{"formula": "Fe4GaS8", "sg": "F-43m", "xc": "r2SCAN+rVV10", "cell volume per atom [Å³/atom]": 16.6}
{"formula": "Hg3Cd2Be5Te10", "sg": "C2", "xc": "r2SCAN+rVV10", "cell volume per atom [Å³/atom]": 27.7}
{"formula": "NbVO4", "sg": "Pbcn, No. 60", "xc": "HSE06", "cell volume per atom [Å³/atom]": 10.7}
{"formula": "alpha-PdSn2", "experiment": "volume = 21.37 Å³/atom (diffraction)", "xc": "r2SCAN", "cell volume per atom [Å³/atom]": 21.8}
{"formula": "Ca2AuN", "sg": "Cmcm", "experiment": "volume = 19.89 Å³/atom (diffraction)", "xc": "r2SCAN+rVV10", "cell volume per atom [Å³/atom]": 19.4}
{"formula": "Na5O2(OH)", "sg": "Cmc21, No. 36", "xc": "r2SCAN+rVV10", "cell volume per atom [Å³/atom]": 13.1}
{"formula": "Hf15TaGe16", "sg": "Cm, No. 8", "xc": "r2SCAN", "cell volume per atom [Å³/atom]": 18.0}
{"formula": "Ba3CrO5", "sg": "I4/mcm", "xc": "r2SCAN+U", "cell volume per atom [Å³/atom]": 17.3}
{"formula": "Mg32BeV7O40", "sg": "P4/m, No. 83", "xc": "r2SCAN+U", "cell volume per atom [Å³/atom]": 9.4}
{"formula": "La5YIr3", "sg": "Cm", "xc": "r2SCAN", "cell volume per atom [Å³/atom]": 30.9}
{"formula": "ReOs3", "sg": "P63/mmc, No. 194", "xc": "PBEsol", "cell volume per atom [Å³/atom]": 14.0}
{"formula": "ZnBe2Te3", "sg": "Cc, No. 9", "xc": "r2SCAN+rVV10", "cell volume per atom [Å³/atom]": 24.2}
{"formula": "CsTi8Sb9", "sg": "P-6m2, No. 187", "xc": "r2SCAN+rVV10", "cell volume per atom [Å³/atom]": 24.0}
{"formula": "Ag23Hg(CO4)(AsO4)7", "sg": "P1, No. 1", "xc": "r2SCAN", "cell volume per atom [Å³/atom]": 14.2}
{"formula": "ThZnAsN", "sg": "P63mc, No. 186", "xc": "r2SCAN", "cell volume per atom [Å³/atom]": 19.3}
{"formula": "GaNb7O12", "sg": "R3, No. 146", "xc": "r2SCAN", "cell volume per atom [Å³/atom]": 13.3}
{"formula": "Bi10MnTe7", "sg": "P3m1, No. 156", "xc": "r2SCAN+rVV10", "cell volume per atom [Å³/atom]": 33.9}
{"formula": "Co15Ge4Si26", "sg": "C2/m, No. 12", "xc": "r2SCAN", "cell volume per atom [Å³/atom]": 12.8}
{"formula": "Co8NiCu6", "sg": "P-3m1, No. 164", "xc": "r2SCAN", "cell volume per atom [Å³/atom]": 11.0}
{"formula": "Pd2Cu3Hg2", "sg": "Cmmm, No. 65", "xc": "r2SCAN", "cell volume per atom [Å³/atom]": 15.5}
{"formula": "GaS", "sg": "Pnnm, No. 58", "experiment": "GaS (P63/mmc): volume = 21.57 Å³/atom (diffraction)", "xc": "r2SCAN", "cell volume per atom [Å³/atom]": 22.8}
{"formula": "vulcanite (CuTe)", "experiment": "volume = 21.37 Å³/atom (diffraction)", "xc": "vdW-DF-cx", "cell volume per atom [Å³/atom]": 21.9}
{"formula": "TlAl7Cr7SnSb8O48", "sg": "C2, No. 5", "xc": "r2SCAN+U", "cell volume per atom [Å³/atom]": 10.3}
{"formula": "Bi2Se2S", "sg": "P-3c1", "xc": "rev-vdW-DF2", "cell volume per atom [Å³/atom]": 29.3}